Within rev-vdW-DF2, TiSnS3 (space group Pnma, #62) is found to have a ΔEf of -1.1 eV per atom.
a Ta5W4B2(110) slab (space group P4/mbm, #127) was studied in r2SCAN, where its γ_surf equals 3.1 J/m2.
La2MgSiO6 (space group R-3) was studied in PBEsol, where its calculated minimum direct band gap equals 4.16 eV.
Within r2SCAN, Rh8Zn3Si5 (space group Pm) is found to have a density of 8.68 g/cm3, an E_coh per atom of 5.05 eV per atom and a total density of states (TDOS) at EF of 0.35 per eV per atom.
Within HSE06, Ti2Sn3O10 (space group Cmm2) is found to have a calculated energy gap of 3.6 eV.
TiTa5C6 (space group C2/m, #12) was studied in r2SCAN, where its density equals 12.94 g/cm3, its energy relative to the most stable decomposition products equals 0 meV atom⁻¹, its E_coh per atom equals 8.29 eV per atom and its total density of states (TDOS) at EF equals 0.31 per eV per atom.
Within r2SCAN+rVV10, the (01-11) surface of RePt2 (space group P-3m1) is found to have a γ_surf of 2.4 J/m2.
Zr2CBr2 (space group P-3m1) was studied in PBEsol, where its resistivity ρ at 300 K equals 48 μΩ·cm.
LaHoTi2O5S2 (space group I4mm, #107) was studied in r2SCANh (remark: 4f levels left out), where its calculated energy gap equals 1.7 eV.
KB3Se5 (space group Pna2_1, #33) was studied in r2SCAN, where its mean atomic volume equals 24 Å3/atom.
wurtzite-kesterite Ag2ZnSiS4 was studied in r2SCAN+rVV10, where its maximum M2 (longitudinal acoustic mode) equals 9.40 10⁻¹⁵ s³/kg, its max. Brillouin FOM (n⁷p²/ρv) equals 466.9 10⁻⁹ m² s/kg, its pressure coefficient of the mean refractive index equals 7.13 10⁻³ per GPa and its maximum stress-optic coefficient equals 34.9 per TPa.
TaMo3 (space group Immm, #71) (spin-orbit: if heavy) was studied in the Boltzmann equation for a metal (r2SCAN, scaled by Ziman's formula, with PBEsol's spin-orbit correction), where its Ziman resistivity ρe-ph at T = 77 K equals 0.56 μΩ·cm.
Within PBEsol, LaTiN2 (space group Pnma, #62) is found to have a shear modulus of 101 GPa and a Young modulus of 254 GPa.
Experiment gives RuP4 (P21/c) a band gap of 0.38 eV (r, CdP4 type, powder, 300 to 500 K, thermal gap, twice the resistivity activation energy, resistivity vs temperature). Within HSE06, α-RuP4 (space group P2_1/c, #14) is found to have a calculated energy gap of 1.5 eV.
The (131) surface of Co3P (space group Cmcm) was studied in r2SCAN, where its work function Φ equals 5.0 eV.
When FeSO4 (Pnma) is measured, the volume is 11.81 Å³/atom (293 K, diffraction). FeSO4 (space group Pnma, #62) was studied in r2SCAN+U, where its mean atomic volume equals 12 Å3/atom.
Within HSE06, on the structure from r2SCAN+U, of the electrons alone, at long wavelengths, CuTiO3 (space group Cc, #9) is found to have an optical index n of 2.336 and a refractive index anisotropy (Δn) of 0.233.
a Sn5TeS4(010) slab (space group Cc, #9) was studied in r2SCAN, where its γ_surf equals 0.1 J/m2.
Within r2SCAN, K2HgGeTe4 (space group I-42m, #121) (temperature: 300) is found to have a lattice thermal conductivity κL in the c direction at 300 K from the phonon BTE with the r2SCAN functional of 0.96 W/(m·K).
Within r2SCAN+U, K4Ni3F10 (space group I4/mmm) is found to have a largest atom-resolved magnetic moment of 1.74 Bohr magnetons, a μ_0M_s of 0.00 T and a min(E_non-FM) − EFM of -64 meV per magnetic atom.
Within r2SCAN, DyAlB4 (space group Pbam, #55) is found to have a ΔEf of -0.6 eV per atom.
Within anisotropic Eliashberg theory in r2SCAN, NbV2 (space group Fd-3m, #227) (spin-orbit: if heavy) is found to have an anisotropic Eliashberg Tc with the r2SCAN functional (incl. SOC correction, if any) of 16.9 K.
a GaAlTeO6(100) slab (space group P4_2nm, #102) was studied in r2SCAN, where its γ_surf equals 1.5 J/m2.
Within strained cells' stresses (r2SCAN), CaMg4SnBi2 (space group P6_3/mmc, #194) is found to have a longitudinal elastic modulus (AMSET input) of 70 GPa.
Sn3S5 (space group R3m, #160) was studied in HSE06+D3, where its mean atomic volume equals 23 Å3/atom.
CuPdO2 (space group Pmna, #53) (temperature: 300) was studied in Boltzmann equation in PET-MAD, on a structure that the potential relaxed and DFT didn't, where its ratio of coherences' conductivity κC to total lattice thermal conductivity at 300 K (Boltzmann equation, machine-learned force field) equals 0.47 %, its 4ph share of the total scattering rate of heat-carrying phonons at 300 K (phonon BTE with an ML potential) equals 8.9 %, its Λ50 at 300 K (phonon BTE, MLIP) equals 100.1 nm, its κL along a at 300 K (MLIP, BTE) equals 37.78 W/(m·K), its κL along b at 300 K (BTE, MLIP) equals 32.05 W/(m·K) and its c-axis κ_lat at 300 K from Boltzmann transport with a machine-learned force field equals 37.02 W/(m·K).
Within r2SCAN, a MoGeSi(11-21) slab (space group P3_212, #153) is found to have a γ_surf of 1.6 J/m2.
Within r2SCAN, a Sc3Se4(001) slab (space group C2/m, #12) is found to have a work function Φ of 4.2 eV.
Within r2SCAN+rVV10, PtGeIrAsS2 (space group Pca2_1, #29) is found to have a mean atomic volume of 17 Å3/atom.
Within r2SCAN+rVV10, the (100) surface of BaNb2O6 (space group Pbam) is found to have a γ_surf of 0.9 J/m2.
BeGeN2 (space group Pna2_1, #33) was studied in r2SCAN, Reuss's bound at 300 K, where its bulk modulus (Reuss bound) at 300 K calculated with r²SCAN equals 200.6 GPa.
Within r2SCAN, YIr2Ge2 (space group P4/nmm, #129) is found to have a density of 11.59 g/cm3, an energy relative to the most stable decomposition products of 8 meV atom⁻¹, an E_coh per atom of 6.06 eV per atom and a total density of states (TDOS) at EF of 0.45 per eV per atom.